Calculated properties

- MgRh3In2 in P-3m1, (10-10) surface, 15.5 Å film: hybrid DFT (HSE06) mean density of states in a window of roughly ±0.2 eV centred on E_F 0.285 states/eV per atom
- ZrRuFeSn in F-43m, cubic, neutral iron antisite on the tin site, simulation box of 32 atoms: r2SCAN+rVV10 (remark: doubtful: the moment doesn't fit the electron count, so bands are partly filled on this k-mesh) total magnetic moment per cell 5.025 μ_B, max. atomic spin moment m_s 3.377 μ_B
- CaPtAuAl2 in P4/nmm, tetragonal: PET-OMAD-S (machine-learned potential) atomic volume 19.2 Å^3/atom
- Ba3IrC3N3 in P63/m, hexagonal: DFT (r2SCAN) length of lattice vector a 9.267 Å, c lattice constant 5.793 Å [lab value: a = 9.228, c = 5.788 Å (293 K, neutron powder diffraction)]
- Mg4AlSn(101) surface in P4/mmm, tetragonal, film thickness 15.4 Å: hybrid DFT (HSE06) vacuum work function 3.70 eV
- WSnS4 in Pmmn, sheet, 2 layers: HISS vacuum work function 6.36 eV
- MgCd4S2Te3 in R3m, (11-20) surface, 6.6 Å film: DFT (r2SCAN) electron affinity (EA) 3.73 eV
- palmierite-type Ba3P2O8, scandium incorporated on the barium sublattice (6-fold site), 8.33% Sc doping: DFT (r2SCAN) (remark: doubtful: the cells may differ in a second way, such as a distortion that only some of them made, so their differences needn't come from the stated change) max. atomic spin moment m_s 0.734 μ_B